{"formula": "NaCl-type rubidium bromide", "measured": "refractive index 1.553 (single crystal, at 589 nm, 298 K)", "xc": "PBEsol", "remark": "of the electrons alone, at long wavelengths", "refraction index": 1.61, "refractive index anisotropy (Δn)": 0.000}
{"formula": "Ba2In2Se5", "sg": "Pbca", "measured": "volume 30.57 Å³/atom (diffraction)", "xc": "PBE0", "cell volume per atom [Å³ per atom]": 31.6}
{"formula": "AlBr3", "sg": "P21/c", "measured": "formation enthalpy -527.2 kJ/mol (monoclinic, 298 K)", "xc": "LDA", "E_f [eV atom⁻¹]": -1.04}
{"formula": "MgTe2O5", "sg": "Pbcn", "xc": "HSEsol", "E_f [eV atom⁻¹]": -1.54}